DFT results

ScGaN2 [R-3m] (+0.5% biaxial strain in the (0001) plane) was studied in PBEsol (remark: without LO-TO splitting), where its highest Γ-point phonon frequency equals 632 1/cm. Within PBEsol, AlNbO4 [P-4m2, tetragonal] (remark: without LO-TO splitting) is found to have a highest Γ-point phonon frequency of 719 1/cm. HfTaNbSi6 [P2, monoclinic] was studied in MACE-MPA-0 (machine-learned potential) (remark: without LO-TO splitting), where its highest Γ-point phonon frequency equals 367 1/cm. hexagonal WN [P-6m2, hexagonal] (+1% uniaxial strain parallel to [1-100]) was studied in PBE (remark: without LO-TO splitting), where its highest Γ-point phonon frequency equals 457 1/cm. Within SevenNet-l3i5 (machine-learned potential), chalcopyrite CuGaSe2 [I-42d] (at 6 GPa) (remark: without LO-TO splitting) is found to have a highest Γ-point phonon frequency of 264 1/cm. When CuGaSe2 (I-42d) at ambient pressure is measured, the highest zone-centre phonon is 257 cm⁻¹ (polarised infrared reflectivity). Within SevenNet-l3i5 (machine-learned potential), HgCdO2 [R3m] (remark: without LO-TO splitting) is found to have a highest Γ-point phonon frequency of 407 1/cm. AgAlSb4O12 [P2/m, monoclinic] was studied in SevenNet-l3i5 (machine-learned potential) (remark: without LO-TO splitting), where its highest Γ-point phonon frequency equals 667 1/cm. AsB3 [Cm] was studied in rVV10 (remark: without LO-TO splitting), where its highest Γ-point phonon frequency equals 1163 1/cm. Within PBE, AlB2-type YB2 (remark: without LO-TO splitting) is found to have a highest Γ-point phonon frequency of 636 1/cm. Within PBEsol, PbSrF4 [R-3m, rhombohedral] (fixed BaSrF4 cell) (remark: without LO-TO splitting) is found to have a highest Γ-point phonon frequency of 280 1/cm. ScBN2 [R-3m, rhombohedral] was studied in SevenNet-0 (machine-learned potential) (remark: without LO-TO splitting), where its highest Γ-point phonon frequency equals 845 1/cm. cubic PbTiO3 (initial space group: Pm-3m) was studied in PBE (remark: without LO-TO splitting), where its highest Γ-point phonon frequency equals 462 1/cm. When PbTiO3 (tetragonal perovskite, P4mm) is measured, the highest zone-centre phonon is 626.8 cm⁻¹ (ceramic, 300 K, unpolarised Raman). collapsed tetragonal CaFe2As2 [I4/mmm, tetragonal] was studied in PBEsol (remark: without LO-TO splitting), where its highest Γ-point phonon frequency equals 334 1/cm. Within PBEsol, KBiHfTiO6 [F-43m, cubic] (remark: without LO-TO splitting) is found to have a highest Γ-point phonon frequency of 861 1/cm. wurtzite GaP (+1.5% equibiaxial strain in (0001), other strain components zero) was studied in PBEsol (remark: without LO-TO splitting), where its highest Γ-point phonon frequency equals 357 1/cm. In experiments on unstrained GaP (F-43m), the highest zone-centre phonon is 364.2 cm⁻¹ (far-infrared ellipsometry). Within MEAM (force field), hexagonal close-packed Y (-1.5% uniaxial strain parallel to [11-20]) (remark: without LO-TO splitting) is found to have a highest Γ-point phonon frequency of 140 1/cm. Within PBE+D3(BJ), KLiH2O2 [C2] (remark: without LO-TO splitting) is found to have a highest Γ-point phonon frequency of 3700 1/cm. PtS [P42/mmc] (+1.5% biaxial strain in the (001) plane) was studied in r2SCAN (remark: without LO-TO splitting), where its highest Γ-point phonon frequency equals 471 1/cm. Within PBE, CdHgSTe [P3m1] (remark: without LO-TO splitting) is found to have a highest Γ-point phonon frequency of 242 1/cm. w-InN (+3% uniaxial deformation along [0001], cell otherwise fixed) was studied in vdW-DF-cx (remark: without LO-TO splitting), where its highest Γ-point phonon frequency equals 521 1/cm. In experiments on InN (F-43m), the highest zone-centre phonon is 457 cm⁻¹ (film, Raman scattering). Within MEAM (force field), MnFe4Ni5 [P2/m] (remark: without LO-TO splitting) is found to have a highest Γ-point phonon frequency of 283 1/cm. half-Heusler ScNiBi [F-43m] was studied in LDA (remark: without LO-TO splitting), where its highest Γ-point phonon frequency equals 224 1/cm. Within PBEsol, LiCuO2 [C2/m, monoclinic] (remark: without LO-TO splitting) is found to have a highest Γ-point phonon frequency of 642 1/cm. V2MoRu [Fm-3m] (at 4.5 GPa) was studied in PBEsol (remark: without LO-TO splitting), where its highest Γ-point phonon frequency equals 258 1/cm.